DFT results

| Crystal | Space group | Case | Method | Result | experiment |
|---|---|---|---|---|---|
| nickel manganese titanium oxide (Ni<sub>2</sub>MnTiO<sub>6</sub>) | R3, rhombohedral | - | r2SCAN+U | max. atomic moment 2.56 μ_B; μ<sub>0M</sub> 0.12 T; magnetic energy difference ΔE = E<sub>other</sub> − E<sub>FM</sub> (lowest-energy other order) -35 meV per magnetic atom | - |
| manganese ruthenium selenide (MnRu<sub>2</sub>Se<sub>5</sub>) | Pca2<sub>1</sub>, orthorhombic | - | r2SCAN+rVV10 | max. atomic moment 4.14 μ_B; μ<sub>0M</sub> 0.00 T; magnetic energy difference ΔE = E<sub>other</sub> − E<sub>FM</sub> (lowest-energy other order) -206 meV per magnetic atom | - |
| kesterite Cu2ZnGeS4 | I-4 | - | r2SCAN meta-GGA | calculated energy band gap 1.02 eV | band gap = 2.25 eV (single crystal, spectroscopic ellipsometry at room temperature) |
| iron carbide (Fe<sub>9</sub>C<sub>2</sub>) | P321, trigonal | - | r2SCAN meta-GGA | max. atomic moment 2.62 μ_B; μ<sub>0M</sub> 2.23 T; Fermi-level spin polarization magnitude 50 %; magnetic energy difference ΔE = E<sub>other</sub> − E<sub>FM</sub> (lowest-energy other order) 50 meV per magnetic atom | - |
| aluminum vanadium nitride (AlV<sub>6</sub>N<sub>7</sub>) | R-3m, rhombohedral | - | r2SCAN meta-GGA | calculated energy band gap 0.00 eV | - |
| iron germanide (FeGe<sub>2</sub>) | I4/mcm, tetragonal | double counting: fixed, bands: pbesol, kelvin: 600 | PBEsol+DMFT at 600 K with a fixed double counting | magnetic-ion character at the poorer band edge in DMFT, set to 0 if gapless or if a wide band determines the gap 0.00 % | - |
| Cr4CoAl3 | P4/mmm | (102) surface | r2SCAN meta-GGA | work function 4.08 eV | - |
| ScSb<sub>3</sub>Te<sub>6</sub> | Pm, monoclinic | - | r2SCAN+rVV10 | average volume per atom 32.4 Å³ per atom | - |